Simulation summary

We ran DFT-PBE on InP (+2.4% [110]/[001] shear strain) (remark: without LO-TO splitting) and found that its top zone-centre optical mode is 286 cm⁻¹. As measured, unstrained InP (zinc blende, F-43m) has a highest zone-centre phonon of 302 cm⁻¹ (confocal micro-Raman). We ran revPBE on α-quartz SiO2 ((0001) plane strained biaxially by -3%) (remark: without LO-TO splitting) and found that its top zone-centre optical mode is 1096 cm⁻¹. Experimentally, unstrained SiO2 (P3221) has a highest zone-centre phonon of 1157 cm⁻¹ (1.5 K, infrared reflectivity fit).